Computed values

| Formula | Space group | Case | experiment | Theory | Remark | Result |
|---|---|---|---|---|---|---|
| Si4Ge3Sn | No. 25 | (010) in-plane biaxial strain of +4.5% | - | SevenNet-l3i5 (machine-learned potential) | - | atomic volume 24.6 Å³/atom |
| C14H10Al2Cl4O4 | No. 2 | - | - | DD-RSH-CAM+SOC | - | calculated direct gap Eg,dir 6.002 eV |
| InK2AsI6 | No. 146 | - | - | PET-OMAD-S (machine-learned potential) | - | incompressibility 13 GPa |
| C5H5NTe3 | No. 2 | (001) in-plane biaxial strain of -1.2% | - | rVV10 | doubtful: the cell isn't fully relaxed | calculated electronic band gap 0.13 eV |
| Sr2RhCoSi2 (strontium rhodium cobalt silicide) | No. 115 | (001) in-plane biaxial strain of +1.2% | - | PET-OMat-S (machine-learned potential) | - | atomic volume 23.7 Å³/atom |
| C4H4N6S2 | No. 15 | under an applied pressure of 8 GPa | C4H4N6S2 (C2/c): a = 14.052, b = 6.404, c = 9.928 Å (single crystal, 293 K, single-crystal X-ray diffraction, on the paper's own axes) | r2SCAN+D3(BJ) | - | lattice parameter a 12.40 Å; lattice parameter b 5.528 Å; lattice parameter c 9.764 Å; ρ_calc 2.326 g/cm3; mean nearest-neighbor separation 1.242 Å; shortest N–X distance (X in the first shell) 1.048 Å |
| Ag3CuRu2 | Amm2 | +0.75% biaxial strain in the (001) plane | - | DFT-PBEsol | - | atomic volume 14.9 Å³/atom |
| ZnIrBr6 (zinc iridium bromide) | No. 147 | - | - | PET-OMAD-S (machine-learned potential) | - | Hill-averaged shear modulus GH 6.15 GPa; Hill-averaged Young's modulus 15.94 GPa; max. Γ phonon freq. (computed cell) 238.2 cm-1; νH 0.296 |
| Pb5Ge3O8 | No. 107 | - | - | DFT (LDA) | - | hole effective mass mh* harmonically averaged over directions 1.367 mₑ |
| TiSi2O6 | No. 5 | - | - | DFT-r2SCAN | - | atomic volume 14.3 Å³/atom |
| LaMnGe (lanthanum manganese germanide) | No. 59 | AFM ↑↑↓↓ | - | AM05 | - | magnetic moment 0.00 μB/atom |
| LuCr4C4 (lutetium chromium carbide) | No. 87 | - | - | DFT-r2SCAN | - | atomic volume 10.6 Å³/atom |
| CoNiCu3 | Fmm2 | I4mm order | - | EAM (force field) | - | atomic volume 11.5 Å³/atom |
| CaMgPH | R-3m | - | - | HLE17 | - | calculated electronic band gap 2.07 eV |
| C10H10Br2CdN6O2 | No. 2 | - | - | GW (G0W0 from r2SCAN) | - | calculated electronic band gap 4.81 eV |
| GaTa2C MAX phase | No. 194 | - | a = 3.104, c = 13.57 Å (cell quoted from ICSD 617926), density 13.01 g/cm³ (X-ray diffraction) | DFT-r2SCAN | - | lattice parameter a 3.108 Å; lattice parameter c 13.58 Å; ρ_calc 12.97 g/cm3; mean nearest-neighbor separation 2.336 Å; shortest C–X distance (X in the first shell) 2.179 Å; largest C–ligand distance in the first coordination shell 2.179 Å |